Simulation summary

Within HSE06, monoclinic SnSe2O6 (space group P2_1/c) is found to have an atomic volume of 15.4 Å³/atom.

Within PET-MAD-S 1.6 (machine-learned potential), AgTaNbMo3 (space group Cmm2) is found to have an atomic volume of 16.7 Å³/atom.

BaCo2F6 (space group P-31m) was studied in r²SCAN, where its atomic volume equals 15.6 Å³/atom.

Within r2SCAN+rVV10+SOC, rhombohedral Sr2RhZn (space group R3m) is found to have an atomic volume of 31.9 Å³/atom.

Within MACE-MPA-0 (machine-learned potential), orthorhombic BaMgZn2 (space group Amm2) is found to have an atomic volume of 28.0 Å³/atom.

Within r2SCAN+D4, monoclinic Rb2Li2ThO4 (space group C2/m) is found to have an atomic volume of 17.0 Å³/atom.

trigonal Sc3YAl8 (space group P3m1) was studied in r²SCAN, where its atomic volume equals 18.5 Å³/atom.

Within r2SCAN+SOC, body-centered cubic Ta (-1.2% uniaxial strain along [111]) is found to have an atomic volume of 18.0 Å³/atom. In experiments on unstrained Ta (Im-3m), the volume is 18.06 Å³/atom (diffraction).